DFT results

Calculations on KHg4Ga5Se6S6 (space group P1, #1) with r2SCAN yield an enthalpy of formation of -0.66 eV/atom.
With r2SCAN, we obtain for palladium hafnium zirconium oxide (PdHf4Zr3O16) (space group P1, #1) a volume of 11.6 Å^3/atom.
Calculations on magnesium hafnium oxide (Mg2Hf5O12) (space group P1, #1) with r2SCAN yield a high-frequency dielectric constant of 4.13, a lowest optical phonon frequency at Γ of 99 1/cm and an ω_max(Γ) with LO–TO splitting of 748 1/cm.
Calculations on Sc4Se2S (space group Cmmm, #65) with r2SCAN yield an enthalpy of formation of -1.58 eV/atom.
Calculations on 2H-SiC (space group P63mc) with r²SCANh yield a volume of 10.3 Å^3/atom. In the lab, SiC (P63mc) shows a volume of 10.34 Å³/atom (diffraction).
With PBEsol, we obtain for thallium osmium oxide (Tl2OsO5) (space group P63/m, #176) a D_calc of 8.46 g/cc and a ΔE vs. competing phases of -28 meV atom⁻¹.
With r2SCAN, we obtain for intermetallic Ti3Ag2Al4 (space group Cmmm, #65) (remark: the magnetic order is undecided) a maximum magnetic moment on an individual atom of 0.40 Bohr magnetons, a volume magnetization μ0M of 0.08 T, a spin polarization ratio at the Fermi energy (absolute value) of 13 % and a FM stabilisation energy against the most favourable competing order of 0.0 meV per magnetic atom.
Calculations on the (100) surface of Ga4Al2O9 (space group C2/m) with r2SCAN yield an E_vac − E_VBM of 7.14 eV.
Calculations on LiMgHf2B6 (space group R3m) with r2SCAN yield a D_calc of 6.84 g/cc, a ΔE vs. competing phases of 38 meV atom⁻¹, an E_coh of 6.00 eV/atom and an electronic DOS g(EF) of 0.16 per eV per atom.
Calculations on tantalum niobium indium selenide (Ta8Nb8InSe7) (space group P4mm, #99) with r²SCAN+rVV10 yield a D_calc of 10.63 g/cc, a ΔE vs. competing phases of 18 meV atom⁻¹, an E_coh of 6.47 eV/atom and an electronic DOS g(EF) of 0.46 per eV per atom.
With r2SCAN, we obtain for a (001) slab of NaSrSiTe3 (space group C2/m, #12) a surface energy γ of 0.20 J/m^2.
Calculations on a (103) slab of hafnium tantalum carbide (HfTa2C2) (space group Immm, #71) with r2SCAN yield a work function Φ of 3.88 eV.